## BeGePAs in Cc, neutral Ge on the As site (Ge(As)), 40-atom cell
DFT-r2SCAN results
calculated widest band gap in the vicinity of the Fermi level: 0.713 eV
calculated occupied-unoccupied gap: 0.000 eV

## Cd₂ZnS₂Te in P3m1, neutral Te on the Cd site (Te(Cd)) (site 1 of 4), 36-atom cell
DFT-PBEsol results
calculated widest band gap in the vicinity of the Fermi level: 0.509 eV
calculated occupied-unoccupied gap: 0.509 eV

## Mg₂CdHgSe₄ in I4̄2m, Se-site Te (Te(Se)), 1 in 16
DD-r2SCANH results
calculated widest band gap in the vicinity of the Fermi level: 2.266 eV
calculated occupied-unoccupied gap: 2.266 eV

## Ga₃Al₄P₆As in Cm
DFT-HSE06 results
calculated widest band gap in the vicinity of the Fermi level: 2.182 eV
calculated occupied-unoccupied gap: 2.182 eV

## clinopyroxene MgGeO₃ in C2/c, Ge-site Sn (Sn(Ge)), 1 in 8
PBEsol+D3 results
calculated widest band gap in the vicinity of the Fermi level: 2.408 eV
calculated occupied-unoccupied gap: 2.408 eV
measured: undoped MgGeO3 (Pbca): optical gap = 5.68 eV (polycrystal, 295 K, diffuse reflectance)

## CuC₂N₃ in Cmcm, Cu-site Co (Co(Cu)), 1 in 8
TPSSh results
calculated widest band gap in the vicinity of the Fermi level: 1.923 eV
calculated occupied-unoccupied gap: 1.923 eV
total magnetic moment per cell: 2 μ_B
largest single-site spin moment (m_max): 1.838 μ_B

## Ga₄AlP₄Sb in Cm
r2SCAN+SOC results
calculated widest band gap in the vicinity of the Fermi level: 1.055 eV
calculated occupied-unoccupied gap: 1.055 eV

## Cd5Zn3Se6Te2 in R3m, neutral Se vacancy (site 6 of 6), 48-atom cell
DFT-HSE06 results
calculated widest band gap in the vicinity of the Fermi level: 0.580 eV
calculated occupied-unoccupied gap: 0.580 eV

## Li3NbO4 in P2/c, Zn substituting for Li (site 2 of 3), 1 in 12
DD-r2SCANH results
calculated widest band gap in the vicinity of the Fermi level: 3.016 eV
calculated occupied-unoccupied gap: 2.652 eV
total magnetic moment per cell: 1 μ_B
largest single-site spin moment (m_max): 0.552 μ_B

## BaCdP₂O₇ in P1̄, O-site F (F(O)) (site 2 of 7), 1 in 28
r2SCAN+D3(BJ) results
calculated widest band gap in the vicinity of the Fermi level: 2.744 eV
calculated occupied-unoccupied gap: 0.591 eV

## Sc2GeTe4 in C2/m
DFT-HSE06 results
calculated widest band gap in the vicinity of the Fermi level: 0.848 eV
calculated occupied-unoccupied gap: 0.848 eV

## Ca₁₄Mg₄SN₁₁ in P1
optB86b-vdW results
calculated widest band gap in the vicinity of the Fermi level: 0.776 eV
calculated occupied-unoccupied gap: 0.000 eV

## chalcopyrite CdGeP₂
DFT-HSE06 results
calculated widest band gap in the vicinity of the Fermi level: 1.722 eV
calculated occupied-unoccupied gap: 1.722 eV
measured: band gap = 1.8 eV

## CsGaH₄ in Pnma, neutral interstitial Cs (Csᵢ), 48-atom cell
DD-RSH-CAM results
calculated widest band gap in the vicinity of the Fermi level: 6.022 eV
largest single-site spin moment (m_max): 0.024 μ_B

## alpha-PbO2-type GeO₂, Ge-site P (P(Ge)), 1 in 8
DFT-HSE06 results
calculated widest band gap in the vicinity of the Fermi level: 3.267 eV
calculated occupied-unoccupied gap: 0.000 eV
measured: undoped GeO2 (rutile, P42/mnm): band gap = 4.68 eV (10 K, optical absorption)

## M-type GdTaO4 in C2/c, Zr substituting for Gd, 1 in 4
TASK results
calculated widest band gap in the vicinity of the Fermi level: 4.382 eV
calculated occupied-unoccupied gap: 0.000 eV